First-principles data

We ran r2SCAN+D4 on BiAl2Te2 (P-3m1) and found that its energy of formation is -0.33 eV per atom.

We ran r2SCAN+rVV10 on CsAuS (Cmcm) and found that its change of the mean refractive index with pressure is 50.41 10⁻³ per GPa, its largest stress-optic coefficient is 35.1 per TPa, its largest acousto-optic figure of merit for longitudinal sound is 137.93 10⁻¹⁵ s³/kg and its largest Brillouin figure n⁷p²/ρv is 1228.8 10⁻⁹ m² s/kg.

When Tc2ZnSi2 (I4/mmm) is calculated with r2SCAN, the density is 7.94 g/cm³, the cohesive energy is 5.03 eV/atom and the states at Fermi level is 0.609 per eV per atom.

We ran r2SCAN on LuPO4 (R-3c) (spin polarization neglected) and found that its density is 5.27 g/cm³ and its cohesive energy is 6.32 eV/atom. In experiments on LuPO4 (I41/amd), the density is 6.53 g/cm³.

We ran HSE06 on Mg2GeO4 (Imma) and found that its computed least direct gap is 5.06 eV. In the lab, Mg2GeO4 (spinel, Fd-3m) shows an optical gap of 5.1 eV (film, spectroscopic ellipsometry).

When Sr2ZnTeO6 (C2/m) is calculated with HSE06, the computed band gap is 3.60 eV. Experimentally, Sr2ZnTeO6 (C2/m) has a band gap of 4.14 eV (powder, 298 K, diffuse reflectance).

When CaZnSn (F-43m) is calculated with HSE06, the computed least direct gap is 1.20 eV, the density is 4.53 g/cm³ and the energy above competing phases is 208 meV/atom.

We ran PBEsol on NaMgCoH6 (F-43m) and found that its largest coupling of a shear thickness vibration is 14.9 %, its largest transverse coefficient e31,f of a clamped film is 0.95 C/m² and its largest harvesting figure e31,f²/ε is 6.9 GPa.

We ran r2SCAN on Hf2In5 (P4/mbm) and found that its Fermi velocity is 4.73 10⁵ m/s.

We ran r2SCAN on Hf2Ta4Pd (I4/mmm) and found that its density is 15.22 g/cm³, its energy above competing phases is 33 meV/atom, its cohesive energy is 7.14 eV/atom and its states at Fermi level is 1.05 per eV per atom.

We ran PBEsol on LuMgPdIn4 (P4/mmm) and found that its density is 8.28 g/cm³ and its states at Fermi level is 0.33 per eV per atom.

When SrPd2 (P63/mmc) is calculated with r2SCAN, for the best-conducting or the mean polarisation (remark: above a zero of ε1 at 0.40 eV that is too damped to count), the energy of the lowest plasmon for the best-conducting or the mean polarisation is 8.23 eV.